{"compound": "Re1 S1 Te1", "space_group": "F-43m", "method": "HSE06 hybrid DFT", "calculated band gap Eg [eV]": 0.6}
{"compound": "BaMg2Si2O7", "space_group": "C2/c", "method": "HSE06 hybrid DFT", "calculated band gap Eg [eV]": 6.5}
{"compound": "Ba7Sr6Hg(O2)14", "space_group": "P-1", "method": "HSE06 hybrid DFT", "calculated band gap Eg [eV]": 3.3}
{"compound": "Al1 C4 N1 Si4", "space_group": "Cmc21", "method": "GW (G₀W₀@r²SCAN)", "calculated band gap Eg [eV]": 3.8}
{"compound": "Mg2Zn3O5", "space_group": "Pna21", "experimental value": "Zn0.6Mg0.4O (alloy, wurtzite, P63mc): optical gap 4.35 eV (film, 298 K, approximate, excitonic absorption edge, barrier layers, optical transmittance)", "method": "HSE06 hybrid DFT", "calculated band gap Eg [eV]": 3.6}
{"compound": "CeTh3O8", "space_group": "C2/m", "method": "r2SCAN meta-GGA", "calculated band gap Eg [eV]": 2.2}
{"compound": "C2 Sn2 Ti2 V1", "space_group": "P-3m1", "method": "r2SCAN meta-GGA", "calculated band gap Eg [eV]": 0.0}
{"compound": "Al1 Mn2 Zn1", "space_group": "P4/mmm", "method": "r2SCAN meta-GGA", "calculated band gap Eg [eV]": 0.0}
{"compound": "As4 Hf1 O20 Sc4 Si1", "space_group": "Imma", "method": "G0W0 with spin-orbit coupling", "calculated band gap Eg [eV]": 6.8}
{"compound": "Ag3Zn8AuSc4O16", "space_group": "P-3m1", "method": "HSE06 hybrid DFT", "calculated band gap Eg [eV]": 2.7}
{"compound": "ScAlSe3", "space_group": "Pnma", "method": "evGW0", "calculated band gap Eg [eV]": 3.7}
{"compound": "Sc4C2SCl", "space_group": "R-3m", "method": "r2SCAN meta-GGA", "calculated band gap Eg [eV]": 0.0}
{"compound": "LiNbO3-type MgTiO3", "space_group": "R3c", "experimental value": "MgTiO3 (geikielite, R-3): band gap 3.7 eV", "method": "r²SCAN+U", "calculated band gap Eg [eV]": 4.0}
{"compound": "Cl2 Cu1 Hg2 P1", "space_group": "I41/amd", "method": "HSE06 hybrid DFT", "calculated band gap Eg [eV]": 2.3}
{"compound": "ordered In0.5Al0.5N", "space_group": "P1", "experimental value": "In0.5Al0.5N (alloy, wurtzite, P63mc): optical gap 2.56 eV (film, sputtered on sapphire, degenerate n-type 10^20-10^21 cm-3, Burstein-Moss shifted)", "method": "HSE06 hybrid DFT", "calculated band gap Eg [eV]": 2.3}
{"compound": "Mg2 Mo1 N4 W1", "space_group": "Pmmn", "method": "HSE06 hybrid DFT", "calculated band gap Eg [eV]": 1.4}
{"compound": "tetradymite (Bi2Te2S)", "space_group": "R-3m", "experimental value": "band gap 0.22 eV (polycrystal, from the Seebeck coefficient against temperature)", "method": "r²SCAN+rVV10", "calculated band gap Eg [eV]": 0.6}
{"compound": "Ge2 N8 Si1 Ti1 Zn4", "space_group": "P1", "method": "HSE06 hybrid DFT", "calculated band gap Eg [eV]": 4.1}
{"compound": "I3 In1 Sn1", "space_group": "Pnma", "method": "HSE06 hybrid DFT", "calculated band gap Eg [eV]": 2.3}
{"compound": "Dy2O3", "space_group": "Pbcn", "experimental value": "Dy2O3 (Ia-3): band gap 4.8 eV", "method": "DD-r²SCANH", "remark": "4f levels left out", "calculated band gap Eg [eV]": 7.0}
{"compound": "Bi1 Cs1 Mg1", "space_group": "Cmcm", "method": "HSE06 hybrid DFT", "calculated band gap Eg [eV]": 0.8}
{"compound": "Ba8 Bi4 Ga3 O24 Sc1", "space_group": "I4/mmm", "method": "HSE06 hybrid DFT", "calculated band gap Eg [eV]": 1.3}
{"compound": "B24SbAs23", "space_group": "P31m", "method": "HSE06 hybrid DFT", "calculated band gap Eg [eV]": 1.7}
{"compound": "F48 In7 Pb1 Sc7 Sn1", "space_group": "P1", "method": "r²SCAN0", "calculated band gap Eg [eV]": 6.3}